Computed values

rhombohedral Cd₃MnTe₄ (space group #160) (no spin) was studied in DFT-r2SCAN, where its lattice parameter a equals 4.467 angstrom, its lattice constant c equals 44.59 angstrom, its volumetric mass density equals 5.836 g/cm3 and its mean nearest-neighbour (NN) spacing equals 2.710 angstrom. rhombohedral Ca₂OsBiO₆ (space group #148) (-3% biaxial strain in the (0001) plane) was studied in DFT-HSE06, where its lattice parameter a equals 5.680 angstrom and its mean nearest-neighbour (NN) spacing equals 2.053 angstrom. Within DFT-PBEsol, PdNi3 (space group Imm2) (spins ferromagnetic) is found to have a lattice parameter a of 2.574 angstrom, a lattice parameter b of 8.279 angstrom, a lattice constant c of 4.350 angstrom, a volumetric mass density of 10.12 g/cm3 and a mean nearest-neighbour (NN) spacing of 2.493 angstrom. Ag4TeSe2 (space group P1) was studied in DFT-PBEsol, where its lattice parameter a equals 5.942 angstrom, its lattice parameter b equals 6.651 angstrom, its lattice constant c equals 8.784 angstrom, its volumetric mass density equals 7.663 g/cm3, its mean nearest-neighbour (NN) spacing equals 2.586 angstrom and its d_min(Te–first shell) equals 2.668 angstrom. Within DFT-r2SCAN, A15 Nb₃Ge (-0.5% biaxial strain in the (111) plane) is found to have a lattice parameter a of 5.141 angstrom, a volumetric mass density of 8.588 g/cm3 and a mean nearest-neighbour (NN) spacing of 2.645 angstrom. In experiments on unstrained Nb3Ge (A15, Pm-3n), a = 5.13 Å. In experiments on unstrained Nb3Ge (β-W type, Pm-3n), the density is 8.47 g/cm³ (X-ray density). Within HSE06+D3, Sn6H16O4P2 (space group P-1) (+0.75% biaxial strain in the (100) plane) is found to have a lattice parameter a of 5.675 angstrom, a lattice parameter b of 7.585 angstrom, a lattice constant c of 11.50 angstrom, a volumetric mass density of 3.079 g/cm3, a mean nearest-neighbour (NN) spacing of 1.557 angstrom and a d_min(Sn–first shell) of 1.697 angstrom. Within DFT-r2SCAN, CrPd3 (space group I4/mmm) (at 7.5 GPa) is found to have a lattice parameter a of 3.868 angstrom, a lattice constant c of 15.25 angstrom, a volumetric mass density of 10.81 g/cm3, a mean nearest-neighbour (NN) spacing of 2.709 angstrom, a d_min(Cr–first shell) of 2.709 angstrom and a longest center-to-vertex distance in the Cr coordination polyhedron of 2.735 angstrom. orthorhombic Ag₂SbGaTe₄ (space group #42) was studied in DFT-r2SCAN, where its lattice parameter a equals 8.589 angstrom, its lattice parameter b equals 10.09 angstrom, its lattice constant c equals 12.01 angstrom, its volumetric mass density equals 5.858 g/cm3 and its mean nearest-neighbour (NN) spacing equals 2.706 angstrom. Within DFT-r2SCAN, cubic ordered Ba₀.₅Sr₀.₅Ta₀.₅Nb₀.₅O₃ (space group #216) is found to have a lattice parameter a of 8.136 angstrom, a volumetric mass density of 7.335 g/cm3 and a mean nearest-neighbour (NN) spacing of 2.192 angstrom. Within DFT-r2SCAN, rhombohedral HfTi₃C₃Si (space group #160) (+0.5% uniaxial strain along [0001]) is found to have a lattice parameter a of 3.138 angstrom, a lattice constant c of 34.66 angstrom, a volumetric mass density of 6.508 g/cm3, a mean nearest-neighbour (NN) spacing of 2.218 angstrom, a d_min(Ti–first shell) of 2.101 angstrom and a longest center-to-vertex distance in the Ti coordination polyhedron of 2.248 angstrom. cubic Rh₇Ag (space group #225) was studied in DFT-r2SCAN, where its lattice parameter a equals 7.670 angstrom, its volumetric mass density equals 12.19 g/cm3 and its mean nearest-neighbour (NN) spacing equals 2.712 angstrom. Within DFT-r2SCAN, RuCu3Al8 (space group C222) is found to have a lattice parameter a of 4.901 angstrom, a lattice parameter b of 8.437 angstrom, a lattice constant c of 8.543 angstrom, a volumetric mass density of 4.772 g/cm3 and a mean nearest-neighbour (NN) spacing of 2.514 angstrom. Within DFT-PBEsol, monoclinic KMgPO₄ (space group #14) is found to have a lattice parameter a of 8.531 angstrom, a lattice parameter b of 5.074 angstrom, a lattice constant c of 19.13 angstrom, a volumetric mass density of 2.541 g/cm3, a mean nearest-neighbour (NN) spacing of 1.760 angstrom and a β (conventional cell) of 91.34 °. Measurements on it find a = 8.549, b = 5.078, c = 18.996 Å (295 K, on the paper's own axes). orthorhombic La₄SbSe₂S (space group #69) was studied in DFT-r2SCAN, where its lattice parameter a equals 8.748 angstrom, its lattice parameter b equals 12.37 angstrom, its lattice constant c equals 17.43 angstrom, its volumetric mass density equals 6.109 g/cm3 and its mean nearest-neighbour (NN) spacing equals 3.049 angstrom. trigonal Ba₃Ta₂CrO₉ (space group #164) (+1% uniaxial strain along [0001]) was studied in DFT-r2SCAN, where its lattice parameter a equals 5.710 angstrom, its lattice constant c equals 7.092 angstrom, its volumetric mass density equals 8.042 g/cm3, its mean nearest-neighbour (NN) spacing equals 2.177 angstrom, its d_min(Cr–first shell) equals 2.041 angstrom and its longest center-to-vertex distance in the Cr coordination polyhedron equals 2.041 angstrom. Within DFT-PBEsol, Ir2CuZn5 (space group I4/mmm) is found to have a lattice parameter a of 5.320 angstrom, a lattice constant c of 7.431 angstrom, a volumetric mass density of 12.24 g/cm3 and a mean nearest-neighbour (NN) spacing of 2.644 angstrom. Within DFT-r2SCAN, CaWO4 (space group I41/a) (+1.5% uniaxial strain along [001]) is found to have a lattice parameter a of 5.241 angstrom, a lattice constant c of 11.53 angstrom, a volumetric mass density of 6.037 g/cm3, a mean nearest-neighbour (NN) spacing of 1.910 angstrom, a d_min(O–first shell) of 1.799 angstrom and a longest center-to-vertex distance in the O coordination polyhedron of 1.799 angstrom. Measurements on unstrained CaWO4 (scheelite, I41/a) find a = 5.242, c = 11.372 Å (298 K, X-ray diffraction) and a density of 6.1 g/cm³ (synthetic). Within DFT-r2SCAN, tetragonal Ag₂ZnSiO₄ (space group #82) is found to have a lattice parameter a of 4.999 angstrom, a lattice constant c of 8.288 angstrom, a volumetric mass density of 5.985 g/cm3 and a mean nearest-neighbour (NN) spacing of 1.864 angstrom. Ni5AlSe2 (space group I4/mmm) was studied in r2SCAN+D3(BJ), where its lattice parameter a equals 3.538 angstrom, its lattice constant c equals 18.13 angstrom, its volumetric mass density equals 7.003 g/cm3, its mean nearest-neighbour (NN) spacing equals 2.348 angstrom, its d_min(Al–first shell) equals 2.491 angstrom and its longest center-to-vertex distance in the Al coordination polyhedron equals 2.501 angstrom. Within DFT-r2SCAN, Ti5C2N3 (space group Immm) is found to have a lattice parameter a of 3.020 angstrom, a lattice parameter b of 4.268 angstrom, a lattice constant c of 15.10 angstrom, a volumetric mass density of 5.210 g/cm3, a mean nearest-neighbour (NN) spacing of 2.118 angstrom and a d_min(Ti–first shell) of 2.111 angstrom. tetragonal NbF₅ (space group #85) (at 1.5 GPa) was studied in HSE06+D3, where its lattice parameter a equals 6.189 angstrom, its lattice constant c equals 4.165 angstrom, its volumetric mass density equals 3.912 g/cm3, its mean nearest-neighbour (NN) spacing equals 1.855 angstrom, its d_min(F–first shell) equals 1.850 angstrom and its longest center-to-vertex distance in the F coordination polyhedron equals 1.883 angstrom. Experiment gives NbF5 (monoclinic, C2/m) at ambient pressure a density of 3.54 g/cm³ (single crystal). Within DFT-r2SCAN, orthorhombic ordered Sc₂In₀.₅Al₀.₂₅Ga₀.₂₅ (space group #44) is found to have a lattice parameter a of 4.944 angstrom, a lattice parameter b of 12.45 angstrom, a lattice constant c of 8.559 angstrom, a volumetric mass density of 4.324 g/cm3, a mean nearest-neighbour (NN) spacing of 2.911 angstrom and a d_min(Al–first shell) of 2.895 angstrom. Within PBE+U, orthorhombic KNi₄O₅F (space group #65) is found to have a lattice parameter a of 5.495 angstrom, a lattice parameter b of 5.564 angstrom and a lattice constant c of 8.354 angstrom. Within HSE06+D3, rhombohedral HfOI₂ (space group #160) (at 0.5 GPa) is found to have a lattice parameter a of 3.676 angstrom, a lattice constant c of 24.10 angstrom, a volumetric mass density of 7.920 g/cm3 and a mean nearest-neighbour (NN) spacing of 2.599 angstrom. Within DFT-r2SCAN, In5PSb4 (space group Cmmm) (at 2 GPa) is found to have a lattice parameter a of 5.629 angstrom, a lattice parameter b of 23.37 angstrom, a lattice constant c of 4.001 angstrom, a volumetric mass density of 6.891 g/cm3, a mean nearest-neighbour (NN) spacing of 2.953 angstrom and a d_min(Sb–first shell) of 3.010 angstrom. Within DFT-HSE06, Ca2V3O8 (space group C2/m) (-0.75% biaxial strain in the (001) plane) is found to have a lattice parameter a of 11.07 angstrom, a lattice parameter b of 6.123 angstrom, a lattice constant c of 4.878 angstrom, a volumetric mass density of 3.882 g/cm3, a mean nearest-neighbour (NN) spacing of 1.908 angstrom and a d_min(Ca–first shell) of 2.284 angstrom. Within DFT-r2SCAN, orthorhombic Ni₈Al₂P (space group #71) (-1.2% uniaxial strain along [100]) is found to have a lattice parameter a of 3.952 angstrom, a lattice parameter b of 5.096 angstrom, a lattice constant c of 12.16 angstrom, a volumetric mass density of 7.521 g/cm3, a mean nearest-neighbour (NN) spacing of 2.275 angstrom and a d_min(P–first shell) of 2.126 angstrom. demicheleite-(Br) (BiSBr) (space group #62) (+1.2% biaxial strain in the (010) plane) was studied in r2SCAN+D3(BJ), where its lattice parameter a equals 8.334 angstrom, its lattice parameter b equals 4.037 angstrom, its lattice constant c equals 9.974 angstrom, its volumetric mass density equals 6.352 g/cm3, its mean nearest-neighbour (NN) spacing equals 2.747 angstrom and its d_min(Bi–first shell) equals 2.606 angstrom. Experimentally, BiSBr (Pnma) has a = 8.02, b = 4.01, c = 9.7 Å (diffraction, on the paper's own axes). Experimentally, unstrained BiSBr (Pnma) has a density of 6.83 g/cm³ (298 K, X-ray). trigonal CGe₁₃Si₂ (space group #156) (+2% biaxial strain in the (0001) plane) was studied in DFT-r2SCAN, where its lattice parameter a equals 3.978 angstrom, its lattice constant c equals 25.50 angstrom, its volumetric mass density equals 4.810 g/cm3, its mean nearest-neighbour (NN) spacing equals 2.377 angstrom, its d_min(C–first shell) equals 2.012 angstrom and its longest center-to-vertex distance in the C coordination polyhedron equals 2.012 angstrom. Within DFT-r2SCAN, monoclinic MgAg₂SnTe₃Se (space group #8) (Cm order with 50% unlike pairs) is found to have a lattice parameter a of 8.875 angstrom, a lattice parameter b of 8.971 angstrom, a lattice constant c of 7.783 angstrom, a volumetric mass density of 5.333 g/cm3 and a mean nearest-neighbour (NN) spacing of 2.680 angstrom. monoclinic BiS₂ (space group #12) was studied in DFT-HSE06, where its lattice parameter a equals 15.77 angstrom, its lattice parameter b equals 4.045 angstrom, its lattice constant c equals 11.78 angstrom, its volumetric mass density equals 6.017 g/cm3, its mean nearest-neighbour (NN) spacing equals 2.399 angstrom and its β (conventional cell) equals 126.6 °. CuBiO2 (space group P21/m) (-0.75% biaxial strain in the (001) plane) was studied in DFT-PBEsol, where its lattice parameter a equals 5.988 angstrom, its lattice parameter b equals 3.558 angstrom, its lattice constant c equals 6.595 angstrom, its volumetric mass density equals 8.004 g/cm3, its mean nearest-neighbour (NN) spacing equals 1.909 angstrom and its d_min(Bi–first shell) equals 2.187 angstrom.